First-principles data

PBE run on Sr2Cu3InO7 [Pmmm] finished: calculated band gap = 0.00 eV
HSE06@PBE run on GeMgO2 [Cmc21] finished: calculated band gap = 2.74 eV
PBEsol run on GeSi5 [P-3m1] finished: calculated band gap = 0.24 eV
PBE run on Al2NiRu [P4/mmm], +3% isotropic strain within the (001) plane finished: calculated band gap = 0.00 eV
LAK run on LiInHf2O6 [Pmm2] finished: calculated band gap = 2.72 eV
PBEsol run on L11 PdPt, -2% isotropic strain within the (0001) plane finished: calculated band gap = 0.00 eV
HSE06@PBE run on ordered Cd0.5Zn0.5WO4 [P2], ε_[010] = +3%, uniaxial finished: calculated band gap = 4.63 eV
r2SCAN run on YScInN3 [C2/m], C2/m order with 57% unlike pairs finished: calculated band gap = 1.64 eV
HSE06@PBE run on ordered Ga0.75Al0.25N [Pm], +1% isotropic strain within the (001) plane finished: calculated band gap = 3.57 eV [measured: Ga0.75Al0.25N (alloy, P63mc): band gap 3.95 eV (film, 106 nm, 300 K, spectroscopic ellipsometry)]
WC run on hexagonal FeGe [P6/mmm], applied [0001]–[1-100] shear of +1.2% finished: calculated band gap = 0.00 eV [measured: unstrained FeGe (hexagonal kagome (CoSn type), P6/mmm): band gap 0 eV (metallic, no gap)]
r2SCAN+D3(BJ) run on ordered MoS0.5Se1.5 [Pmn21] finished: calculated band gap = 0.93 eV
PBE+D3(BJ) run on CGe3Si3Sn [Cm], +0.5% isotropic strain within the (100) plane finished: calculated band gap = 0.00 eV
HSE06@PBE run on AlGaInN3 [P3m1], at p = 3 GPa finished: calculated band gap = 1.95 eV
optB88-vdW run on TiSiC2 [P3m1], +3% biaxial strain in the (0001) plane, other dimensions held finished: calculated band gap = 1.25 eV
HSE06@PBE run on ordered Ge0.5Si2.5N4 [Pm], -0.5% isotropic strain within the (010) plane finished: calculated band gap = 5.57 eV
PBEsol run on O6SnSr2Zr [C2/m], using the Sr2RuSnO6 cell parameters finished: calculated band gap = 4.19 eV